Calculated properties

## OsSi2 (Fm-3m, #225), on the lattice of FeSi2
r2SCAN results
remark: without LO-TO splitting
highest zone-center phonon frequency: 421 cm-1

## pseudowollastonite-type SrSiO3
r²SCAN+D3(BJ) results
mean electronic relative permittivity: 2.635
long-wavelength refractive index (mean over directions): 1.623
experiment: refractive index 1.599 (at 589 nm, middle principal value)

## BeZn5SSe5 (Pm, #6)
r2SCAN results
lattice constant a: 6.778 Å
lattice constant b: 3.917 Å
lattice constant c: 9.603 Å
density: 4.968 g/cm³
mean distance to the nearest neighbour: 2.347 Å
β of the conventional cell: 90.22 °

## BaAl2S4 (I422)
r2SCAN results
elastic constant C33: 110.3 GPa
elastic constant C44: 21.82 GPa
Poisson's ratio (Hill average): 0.251
longitudinal speed of sound in a polycrystal: 4.702 km/s
transverse speed of sound in a polycrystal: 2.710 km/s
elastic Debye temperature: 303.7 K

## In2Ga3BP6 (Pmm2, #25)
PBEsol results
volume: 20 Å³/atom

## TiGe3O8 (P-4m2, #115)
PET-OMAD-S (machine-learned potential) results
remark: doubtful: the cell and its end members may not have kept one structure
energy of mixing from TiO2 and GeO2 in the Fd-3m structure: -27.21 meV/atom

## Ta2WSi2 (P4/mbm)
PET-OMAD-S (machine-learned potential) results
volume: 15 Å³/atom

## Cs2AgRhCl6 (P-3m1, #164), +1% biaxial strain in the (10-10) plane
r2SCAN results
volume: 30 Å³/atom

## Cu2CdSnSeS3 (Cm, #8)
r2SCAN results
highest zone-centre vibration of the computed cell: 334.1 cm⁻¹
energy of mixing from Cu2CdSnSe4 and Cu2CdSnS4 in the I-42m structure: 2.664 meV/atom

## Sn2PtS4Se2 (P3m1, #156), on the lattice of Ti2PtS4Se2
HSE06+D3(BJ) results
computed smallest direct gap: 1.959 eV

## khatyrkite (Al2Cu)
WC results
formation energy: -0.2 eV/atom
experiment: formation enthalpy -40.2 kJ/mol (θ)

## Pt2Ni3 (R-3m, #166)
PBEsol results
net magnetic moment: 0.5 μB/atom

## Cd5Hg2S6Se (Imm2, #44), -1% uniaxial strain along [100]
Stillinger-Weber (force field) results
energy relative to the unstrained cell: 0.723 meV/atom
uniaxial stress, positive in tension: -0.940 GPa

## BiSb3O6 (Pc, #7)
HSE06 results
computed band gap: 3.2 eV

## C (R-3m, #166)
GFN1-xTB (tight binding) results
volume: 9 Å³/atom
experiment: C (Fd-3m): volume 5.67 Å³/atom (313 K, diffraction)

## CaZrP2O8 (C2/m, #12)
MACE-MPA-0+D3(BJ) (machine-learned potential) results
bulk modulus: 62 GPa

## ZrAgGa (P-6m2, #187)
PBEsol results
density of states within about 0.2 eV of the Fermi level: 0.679 states/eV per atom
mean Fermi velocity: 3.819 10⁵ m/s
shear modulus (Hill average): 62.44 GPa
Young's modulus (Hill average): 160.4 GPa
elastic constant C11: 231.1 GPa
elastic constant C12: 87.20 GPa

## BaSrCu2S2F2 (P4mm, #99), +3.6% shear strain between [110] and [001]
BEEF-vdW results
computed smallest direct gap: 1.680 eV

## ZrPtGe (P-6m2)
PET-OMat-S (machine-learned potential) results
volume: 18 Å³/atom
experiment: ZrPtGe (Pnma): volume 16.91 Å³/atom (295 K, diffraction)

## MgCu2SiS2Se2 (Fmm2, #42)
PBEsol results
remark: doubtful
mean electronic relative permittivity: 7.712
long-wavelength refractive index (mean over directions): 2.777

## SrSnF6 (P312, #149)
PBEsol results
lowest optical phonon at the zone centre (negative if imaginary): 60.61 cm⁻¹
mean electronic relative permittivity: 2.062
long-wavelength refractive index (mean over directions): 1.436
birefringence (extraordinary less ordinary index): 0.023

## FePt2Ni (P4/mmm, #123), -0.75% uniaxial strain along [001]
r2SCAN results
net magnetic moment: 1.3 μB/atom

## CuNiSn4 (R-3m)
r2SCAN results
density of states within about 0.2 eV of the Fermi level: 0.332 states/eV per atom

## LiIrSe2 (R-3m, #166)
r2SCAN results
lattice constant a: 3.767 Å
lattice constant c: 18.21 Å
density: 7.952 g/cm³
mean distance to the nearest neighbour: 2.589 Å
shortest distance from Li to its first shell of neighbours: 2.801 Å
longest distance from Li to its first shell of neighbours: 2.801 Å